First-principles data

Compound; Space group; Case; experiment; Functional; Result
MoPt2-type VPt2; Immm; -; formation enthalpy -111.6 kJ/mol, or -0.3856 eV/atom (direct synthesis calorimetry at 1473 K); r²SCAN+rVV10; formation energy -0.61 eV per atom
monoclinic KSb; P2₁/c; geometry from r2SCAN plus rVV10 nonlocal correlation; band gap 0.9 eV; CAM-B3LYP; calculated least direct gap 3.66 eV